Benchmark for C10H9I3N2 (P-1)

### Volume
| source | value | notes |
|---|---|---|
| lab | 14.05 Å³/atom | 100 K, diffraction |
| r²SCAN+rVV10 | 13.72 Å³/atom | calculated |